intermetallic LiLuNiPb (F-43m), +1% biaxial strain in the (001) plane by rev-vdW-DF2 (remark: doubtful: the gap is so narrow that the bands may be inverted) => m_e* 0.65 m₀
t-HfO2, +1.5% shear strain between [001] and [110] by LDA => calculated smallest direct gap 4.582 eV [experiment: unstrained HfO2 (monoclinic, P21/c): smallest direct gap 5.61 eV (powder, 300 K, diffuse reflectance)]
calcium indium antimonide (CaIn2Sb) (P4/mmm), at 1.5 GPa by AM05 => cell volume per atom 25 Å³ per atom
yttrium hafnium zirconium oxide (Y4Hf3Zr3O18) (Cm), at 7.5 GPa by r2SCAN => cell parameter a 16.53 Å, b-axis length 5.764 Å, cell length c 9.859 Å, crystallographic density D_x 6.377 g cm⁻³, mean distance to the closest neighbouring atom 2.065 Å, minimum first-shell coordination distance d_min of O 1.974 Å
tantalum rhodium silicide (Ta4RhSi) (I422) by HSE12s => cell volume per atom 16 Å³ per atom
InAl3BAs5 (R3m) by MACE-MPA-0 (machine-learned potential) => G_Hill 28.86 GPa, Hill-averaged Young's modulus 76.43 GPa, elastic stiffness c11 117.7 GPa, elastic stiffness c12 55.94 GPa, elastic stiffness c13 42.58 GPa, elastic stiffness c33 134.9 GPa
intermetallic Fe2CoNi (P4/mmm), -4.5% biaxial strain in the (110) plane by LDA => total magnetic moment per atom 1.9 μ_B/atom
A15 V3Sn by PET-OMat-S (machine-learned potential) => lowest ω_opt(Γ) (< 0 if imaginary) 79.89 cm⁻¹
hafnium tin oxide (HfSn3O8) (C222) by r2SCAN => crystallographic density D_x 6.669 g cm⁻³, mean distance to the closest neighbouring atom 2.052 Å, cell parameter a 5.637 Å, b-axis length 10.39 Å, cell length c 5.636 Å, ⟨d⟩ from the Sn site to its 6 NNs 2.069 Å
vanadium platinum sulfide (VPt2S6) (P-3m1) by rev-vdW-DF2 => heat of formation -0.6 eV per atom
C3H6N8 (P-1) by HSE06+BSE => ground-state direct-exciton binding energy 1.118 eV, E_X (lowest bright state) 4.171 eV, 589 nm refractive index with excitonic contributions included 1.919
NbWTe5 (P21/m) by LDA => density of electronic states g(E) within roughly 0.4 eV on either side of the Fermi level 0.399 states/eV per atom
chalcopyrite AgGaS2, +3% uniaxial strain along [100] by SOGGA11 => strain-induced change in total energy -9.704 meV/atom, applied uniaxial stress (σ > 0 for tension) 0.841 GPa
calcium aluminum chromium fluoride (Ca2AlCrF10) (P-1), at 6 GPa by HSE06 => calculated energy band gap 5.7 eV
Hf3TiC2S2 (P-3m1), +2.4% biaxial strain in the (0001) plane by PBEsol (remark: doubtful: the average over energy may be far from the value at the Fermi level itself, and can even change the other way) => density of electronic states g(E) within roughly 0.4 eV on either side of the Fermi level 0.235 states/eV per atom
barium cobalt platinum nitride (Ba2CoPtN) (P4/mmm) by PBEsol => cell volume per atom 22 Å³ per atom
intermetallic VAu (P4/mmm), +3% uniaxial strain along [001] by r2SCAN => calculated energy band gap 0.0 eV
Ag4Au5Zn (P2/m) by PBEsol => lowest ω_opt(Γ) (< 0 if imaginary) 41.83 cm⁻¹
TiP-type HfAs, +3% biaxial strain in the (0001) plane by mBEEF => R(589 nm) 47.41 %, refractive index n (λ = 589 nm) 2.801, k at 589 nm 2.618, refractive index n (λ = 193 nm) 1.851, k at 193 nm 2.413
AgAlSiTe4 (I-4), +0.8% uniaxial strain along [001] by SCAN+rVV10 => calculated smallest direct gap 1.900 eV
Na2BaSrB2O6 (Cm) by HSE06 => calculated smallest direct gap 5.415 eV
W2VS3Se3 (Cm) by r2SCAN+D3(BJ) => minimum first-shell coordination distance d_min of W 2.377 Å, longest center-to-vertex distance in the W coordination polyhedron 2.533 Å
CdZn4Se4Te (R3m) by Stillinger-Weber (force field) => incompressibility 68 GPa
intermetallic ZrIr2Au (P4/mmm), +1% uniaxial strain along [001] by r2SCAN => cell volume per atom 16 Å³ per atom